crystal & symmetry & case & functional & remark & result & observed \\
\hline
trigonal Se1 Te1 Zr1 & P3m1 & under biaxial strain of +1.2% in the (0001) plane & MGGAC & - & density of states within about 0.2 eV of the Fermi level 0.145 states/eV per atom & - \\
trigonal ordered Sr0.25Ca0.75Au & P3m1 & - & GGA-PBEsol & - & density of states within about 0.2 eV of the Fermi level 0.528 states/eV per atom; shear modulus (Hill average) 8.85 GPa; Young's modulus (Hill average) 24.12 GPa; elastic constant C11 73.80 GPa; elastic constant C12 56.36 GPa; elastic constant C13 19.62 GPa & - \\
orthorhombic Al1 B2 V2 & Cmmm & cell parameters taken from Mn2AlB2 & GGA-PBEsol & - & mean distance to the nearest neighbour 1.992 Å; mean distance from the V site to its 6 nearest neighbours 2.134 Å & - \\
ω-Ti & - & +0.5% axial strain in the [0001] direction & TPSS & doubtful: the average over energy may be far from the value at the Fermi level itself, and can even change the other way & density of states within about 0.2 eV of the Fermi level 0.972 states/eV per atom & - \\
monoclinic ordered MgHf0.5Zr0.5N2 & P2/m & under biaxial strain of +2% in the (001) plane & HSE06 hybrid DFT & - & computed smallest direct gap 2.096 eV; hole mass (harmonic mean over directions) 0.471 m_e; mean in-plane stress, positive in tension 8.796 GPa & - \\
orthorhombic Co3 Mo1 Ni1 Si7 & Pmm2 & - & PET-OMat-S (machine-learned potential) & - & lowest optical phonon at the zone centre (negative if imaginary) 121.8 cm⁻¹ & - \\
hexagonal Sn2 Te1 & P6_3/mmc & - & HSE06 hybrid DFT & doubtful & density of states within about 0.2 eV of the Fermi level 0.504 states/eV per atom & - \\
tetragonal Ca1 Co1 P2 Rh1 & I-4m2 & at 8 GPa & PBEsol+DMFT & - & computed band gap 0.00 eV & - \\
orthorhombic Ga1 N1 O1 Zn1 & Pca2_1 & -3% axial strain in the [100] direction & GGA-PBEsol & - & electron effective mass 0.16 m_e & - \\
orthorhombic Al1 Lu1 Pd1 & Pnma & +3% axial strain in the [001] direction & PET-OMAD-S (machine-learned potential) & - & energy relative to the unstrained cell 4.937 meV/atom; uniaxial stress, positive in tension 2.696 GPa & - \\
tetragonal Al8 Ga4 Pd1 Pt1 Y2 & I4/mmm & - & GGA-PBEsol & - & volume 17.9 Å³/atom & - \\
monoclinic Cd1 Cu4 S7 Si2 & C2 & - & PBE0-1/3 & - & computed band gap 3.84 eV & - \\
tetragonal Ag3 Pt2 & I4/mmm & - & r2SCAN meta-GGA & - & density of states within about 0.2 eV of the Fermi level 0.404 states/eV per atom; shear modulus (Hill average) 41.25 GPa; Young's modulus (Hill average) 113.7 GPa; elastic constant C11 252.8 GPa; elastic constant C12 100.0 GPa; elastic constant C13 130.0 GPa & - \\
tetragonal Au2 Ga3 Zn1 & P-4m2 & - & HSE06 hybrid DFT & - & computed band gap 0.00 eV & - \\
hexagonal Mo1 Ru9 & P-6m2 & - & GGA-PBEsol & - & volume 13.5 Å³/atom & - \\
Mn3S2Se & P63mc & - & PET-OMat-S (machine-learned potential) & without LO-TO splitting & highest zone-center phonon 295 cm-1 & - \\
C6H18Cr2N12 & R-3 & at 2 GPa & r²SCAN+rVV10 & without LO-TO splitting & highest zone-center phonon 3514 cm-1 & - \\
CuS2C2O6F6 & P-1 & -1.5% uniaxial strain along [010] & HLE16 & - & magnetic moment 0.06 μB/atom & - \\
orthorhombic Ge4 La3 Rh4 & Immm & - & r2SCAN meta-GGA & - & formation energy -1.01 eV/atom & - \\
MoPt2-type VPt2 & - & - & PET-OMat-S (machine-learned potential) & - & formation energy -0.56 eV/atom & formation enthalpy = -111.6 kJ/mol (direct synthesis calorimetry at 1473 K) \\
orthorhombic Ca1 Co1 Ge2 Ru1 & F222 & I-4m2-type ordering & rev-vdW-DF2 & - & density of states within about 0.4 eV of the Fermi level 0.560 states/eV per atom & - \\
triclinic Cd4 Mg2 S1 Se5 & P1 & - & DFT-LDA & doubtful: it includes the strain energy of another functional's geometry & formation energy -0.79 eV/atom & - \\
trigonal S1 Se1 Sn1 Zn1 & P3m1 & under biaxial strain of +3% in the (0001) plane & r²SCAN+rVV10 & - & hole mass (harmonic mean over directions) 0.402 m_e; mean in-plane stress, positive in tension 3.117 GPa & - \\
tetragonal Mo1 N4 Zr4 & I4/m & - & r2SCAN meta-GGA & - & density 7.479 g/cm³; mean distance to the nearest neighbour 2.225 Å; lattice constant a 7.071 Å; lattice constant c 4.590 Å; mean distance from the Mo site to its 4 nearest neighbours 2.242 Å & - \\
rhombohedral Bi2 Fe1 O6 Sr1 & R3 & parallel magnetic moments & sX-LDA & - & magnetic moment 0.40 μB/atom & - \\
monoclinic As1 Bi1 Nb1 Ta1 & Cm & - & WC & - & computed band gap 0.00 eV & - \\
tetragonal Li1 Mg1 Pd1 Sn1 & P4_222 & - & r2SCAN meta-GGA & - & volume 17.2 Å³/atom & Li1 Mg1 Pd1 Sn1 (F-43m): volume = 16.54 Å³/atom (diffraction) \\
cubic Co1 Ge1 Ir1 Sc1 & F-43m & at 5 GPa & r2SCAN meta-GGA & - & lattice constant a 6.080 Å; density 10.89 g/cm³; mean distance to the nearest neighbour 2.633 Å; shortest distance from Ge to its first shell of neighbours 2.633 Å; longest distance from Ge to its first shell of neighbours 2.633 Å; change in volume -2.655 % & - \\
monoclinic Ir1 O4 Ta1 & P2/c & - & HSE06 hybrid DFT & - & computed smallest direct gap 2.237 eV; hole mass (harmonic mean over directions) 1.509 m_e & - \\
HfTa3O6 & R-3 & - & PET-OMat-S (machine-learned potential) & - & bulk modulus 137 GPa & - \\
monoclinic Cl4 Hf1 & P2/c & under biaxial strain of -1% in the (001) plane & rev-vdW-DF2 & - & volume 26.6 Å³/atom & unstrained Cl4 Hf1 (P2/c): volume = 27.35 Å³/atom (diffraction) \\
tetragonal Co1 Ni2 Pt1 W2 & P4mm & - & r2SCAN meta-GGA & - & density of states within about 0.2 eV of the Fermi level 0.757 states/eV per atom; spin polarisation near the Fermi level -27.86 %; shear modulus (Hill average) 104.1 GPa; Young's modulus (Hill average) 274.8 GPa; elastic constant C11 480.5 GPa; elastic constant C12 142.9 GPa & - \\